First-principles data

PBE run on rhombohedral CSi3 (R3m, rhombohedral), -2.4% (0001) biaxial strain finished: lattice parameter a = 3.324 Å, c = 18.08 Å, mass per unit volume = 2.773 g cm⁻³, average distance from each atom to its closest neighbor = 2.024 Å, minimum first-shell distance around Si = 1.919 Å, longest Si bond length in the first coordination shell = 2.356 Å
PBE run on GeAsSe, two-dimensional structure, uniaxially strained in-plane by +1%, normal to a shortest lattice vector finished: lattice parameter a = 5.090 Å, b = 10.47 Å, average distance from each atom to its closest neighbor = 2.425 Å, thickness excluding van der Waals radii = 3.434 Å, minimum first-shell distance around Ge = 2.389 Å, longest Ge bond length in the first coordination shell = 2.509 Å
PBE run on trigonal Mg3SSe2 (P3m1, trigonal) finished: lattice parameter a = 4.164 Å, c = 10.22 Å, mass per unit volume = 2.846 g cm⁻³, average distance from each atom to its closest neighbor = 2.526 Å, minimum first-shell distance around Mg = 2.465 Å, longest Mg bond length in the first coordination shell = 2.593 Å
PBEsol run on monoclinic ordered Hf0.5Zr0.25Ti0.25O2 (P2, monoclinic), -2% (001) biaxial strain finished: lattice parameter a = 5.438 Å, b = 5.445 Å, c = 5.961 Å, mass per unit volume = 6.589 g cm⁻³, average distance from each atom to its closest neighbor = 1.975 Å, minimum first-shell distance around Ti = 1.926 Å
PBEsol run on 4H-SiC (P63mc), -1.5% biaxial strain in the (0001) plane finished: lattice parameter a = 3.033 Å, c = 10.11 Å, mass per unit volume = 3.304 g cm⁻³, average distance from each atom to its closest neighbor = 1.865 Å, minimum first-shell distance around Si = 1.864 Å, longest Si bond length in the first coordination shell = 1.891 Å [experimental value: unstrained SiC (4H, P63mc): a = 3.081, c = 10.085 Å, density = 3.2 g/cm³]
PBE+D3(BJ) run on trigonal ordered VW0.5Mo0.5S4 (P3m1, trigonal) finished: lattice parameter a = 3.148 Å, c = 23.68 Å, mass per unit volume = 5.214 g cm⁻³, average distance from each atom to its closest neighbor = 2.374 Å
PBE+D3(BJ) run on orthorhombic ordered W0.75Mo0.25Se2 (Pmm2, orthorhombic), +2% (010) biaxial strain finished: lattice parameter a = 3.343 Å, b = 12.66 Å, c = 5.790 Å, mass per unit volume = 8.669 g cm⁻³, average distance from each atom to its closest neighbor = 2.544 Å, minimum first-shell distance around Mo = 2.541 Å
PBEsol run on rhombohedral ordered ZnS0.4Se0.4Te0.2 (R3m, rhombohedral) finished: lattice parameter a = 3.969 Å, c = 48.76 Å, mass per unit volume = 5.067 g cm⁻³, average distance from each atom to its closest neighbor = 2.395 Å
PBEsol run on hexagonal PtSn finished: lattice parameter a = 4.123 Å, c = 5.441 Å, mass per unit volume = 13.01 g cm⁻³, average distance from each atom to its closest neighbor = 2.731 Å [experimental value: a = 4.103, c = 5.428 Å (NiAs type), density = 13.18 g/cm³ (niggliite, nickeline group)]
PBE+U run on Rb2Cr2Ni2O7 (P-31m) finished: lattice parameter a = 5.311 Å, c = 6.967 Å
PBE+D3(BJ) run on tetragonal Zr2Pd3AlCl2 (I-4m2, tetragonal), P = 1 GPa finished: lattice parameter a = 3.475 Å, c = 25.89 Å, mass per unit volume = 6.369 g cm⁻³, average distance from each atom to its closest neighbor = 2.580 Å, minimum first-shell distance around Pd = 2.458 Å, longest Pd bond length in the first coordination shell = 2.741 Å
r²SCAN run on hexagonal ScTlS2 (P63/mmc, hexagonal) finished: lattice parameter a = 3.785 Å, c = 14.96 Å, mass per unit volume = 5.607 g cm⁻³, average distance from each atom to its closest neighbor = 2.750 Å, minimum first-shell distance around S = 2.603 Å, longest S bond length in the first coordination shell = 2.603 Å [experimental value: a = 3.761, c = 14.942 Å (powder)]